First-principles data

When In6PAs2Sb3 in Cm (-0.5% biaxial strain in the (100) plane) is calculated with MACE-MPA-0 (machine-learned potential), the volume is 26.7 A^3/atom.
When tetragonal BaTi₂HfO₆ (barium titanium hafnium oxide) in P4/mmm is calculated with GGA-PBEsol, the volume is 11.6 A^3/atom.
When trigonal Cu₂InGaO₄ (copper indium gallium oxide) in P-3m1 (P = 3 GPa) is calculated with GGA-PBEsol, the volume is 12.0 A^3/atom.
Experimentally, GaP (F-43m) has a volume of 20.24 Å³/atom (diffraction). When wurtzite GaP in P63mc is calculated with GFN1-xTB (tight binding), the volume is 22.5 A^3/atom.
When orthorhombic Cr₄OS₃Br₄ in Pmm2 is calculated with DFT-LDA, the volume is 20.0 A^3/atom.
We ran r2SCAN+rVV10 on cubic Tl₃TaSe₄ (thallium tantalum selenide) in I-43m and found that its volume is 30.6 A^3/atom.
When Ca3NBi (Pm-3m) is measured, the volume is 23.36 Å³/atom (diffraction). We ran PBE+D3 on antiperovskite Ca₃NBi in Pm-3m and found that its volume is 22.9 A^3/atom.
We ran PBE+U on Rb6Mn2O5 in C2/m and found that its volume is 24.4 A^3/atom.
Measurements on Cu (Fm-3m) find a volume of 11.81 Å³/atom (diffraction). We ran vdW-DF2 on Cu and found that its volume is 12.9 A^3/atom.
As measured, BP (F-43m) has a volume of 11.77 Å³/atom (diffraction). When wurtzite BP in P6₃mc is calculated with r²SCAN, the volume is 11.6 A^3/atom.
When Hf3N2O3 in Cmcm (-1.5% uniaxial strain along [100]) is calculated with r²SCAN, the volume is 13.9 A^3/atom.
When NiHfNb2O8 in P2 is calculated with PBE+U, the volume is 11.9 A^3/atom.
When rhombohedral ScCdInO₄ (scandium cadmium indium oxide) in R3m (P = 10 GPa) is calculated with SevenNet-0 (machine-learned potential), the volume is 13.3 A^3/atom.
We ran PBE+D3(BJ) on cubic PdRu₃ intermetallic in Pm-3m and found that its volume is 13.7 A^3/atom.
Experimentally, unstrained Si3N4 (P31c) has a volume of 10.49 Å³/atom (diffraction). We ran PET-OMat-S (machine-learned potential) on α-Si3N4 in P31c (+3% biaxial strain in the (11-20) plane) and found that its volume is 11.1 A^3/atom.
When trigonal Ga₂AlP₂As in P3m1 is calculated with GGA-PBE, the volume is 21.8 A^3/atom.
When Y₂Hf₂O₇ pyrochlore (-3% equibiaxial strain in (001)) is calculated with MACE-MPA-0+D3(BJ) (machine-learned potential), the volume is 12.5 A^3/atom.
When monoclinic Fe₃CoPdNi intermetallic in Cm (+2.4% uniaxial strain parallel to [001]) is calculated with SevenNet-l3i5 (machine-learned potential), the volume is 12.3 A^3/atom.
We ran PET-MAD-S 1.6 (machine-learned potential) on tetragonal Ni₂NH in P-4m2 (P = 8 GPa) and found that its volume is 8.0 A^3/atom.
We ran r²SCAN on Cr2CN in R-3m (spins ferromagnetic) (remark: doubtful) and found that its volume is 9.0 A^3/atom.
When tetragonal Ag₃Al₅ intermetallic in P4/mmm is calculated with GGA-PBEsol, the volume is 16.4 A^3/atom.
We ran EAM (force field) on tetragonal FeAu₂Ni intermetallic in P4/mmm (remark: not the ground state) and found that its volume is 14.1 A^3/atom.
We ran r²SCAN on TaW in P2/m and found that its volume is 16.8 A^3/atom.
We ran r²SCAN on MoPAs in Cm (+0.8% uniaxial strain along [100]) and found that its volume is 15.9 A^3/atom.
We ran r²SCAN on orthorhombic AuAg₃Sn₄ intermetallic in Pmma and found that its volume is 23.1 A^3/atom.
We ran GGA-PBE on monoclinic Ag₁₁CuSn₄ intermetallic in Pm (-1% equibiaxial strain in (001)) and found that its volume is 18.9 A^3/atom.
When rhombohedral In₄AlAsSb₄ in R3m is calculated with GGA-PBE, the volume is 33.8 A^3/atom.
When hexagonal FeSi (iron silicide) in P6₃/mmc (wurtzite-type initial configuration) is calculated with GGA-PBEsol, the volume is 14.9 A^3/atom.
When HfTaNb2N4 in Pmm2 (-0.5% biaxial strain in the (001) plane) is calculated with PET-OMat-S (machine-learned potential), the volume is 11.0 A^3/atom.
Measurements on unstrained Fe2O3 (R-3c) find a volume of 10.06 Å³/atom (diffraction). We ran CHGNet 0.3.0 (machine-learned potential) on rhombohedral Fe₂O₃ (iron oxide) in R-3c (+1% uniaxial strain parallel to [11-20]) and found that its volume is 10.7 A^3/atom.
When trigonal MgCo₆Si₄Ge₂ in P3m1 (+1% equibiaxial strain in (0001)) is calculated with GGA-PBEsol, the volume is 12.1 A^3/atom.
We ran GGA-PBEsol on tetragonal Ge₂SiN₄ in I-42d (-0.75% equibiaxial strain in (100)) and found that its volume is 10.6 A^3/atom.